Formula  Space group  System  Theory  Remark  Result  lab value
KZnN3O6  R3  on the lattice of KCdN3O6  DFT-PBEsol  doubtful: a control may not isolate what it is meant to, or may not be quite as described  modulus of rigidity (Hill average) 8.94 GPa; Young's modulus (Voigt–Reuss–Hill average) 22.30 GPa; elastic stiffness constant C11 28.97 GPa; elastic stiffness constant C12 7.89 GPa; elastic stiffness constant C13 8.80 GPa; elastic stiffness constant C33 24.19 GPa  -
NaCd2AlTe4  #121  -  PBE0  -  theoretical lowest direct band-gap energy E_dir 2.607 eV  -
GdNiAl4Ge2  R-3m  -  DFT-r2SCAN  -  net magnetic moment μ 0.88 μB/atom  saturation moment per atom 0.8413 μB (polycrystal, in a saturating field, 3 K, VSM magnetisation at 80 kOe)
lithium gallium telluride (LiGaTe2)  #140  -  DFT-PBEsol  without LO-TO splitting  top zone-centre optical mode 232 cm-1  LiGaTe2 (I-42d): highest zone-centre phonon 340 cm⁻¹ (Raman and infrared spectra)
CoNi2Zn  #123  -  DFT-PBEsol  -  lowest optical phonon frequency at Γ (imaginary shown as negative) 146.8 cm-1  -
calcium metaborate (CaB2O4)  #87  -  PBEsol+D3(BJ)  -  theoretical lowest direct band-gap energy E_dir 5.360 eV  -
InAl5As5Sb  Cm  on the lattice of InAl5P5Sb  DFT-r2SCAN  -  theoretical band-gap energy 1.16 eV  -
Cd4SnSe2Te3  Imm2  -  DFT-PBEsol  -  heat of formation -0.35 eV atom⁻¹  -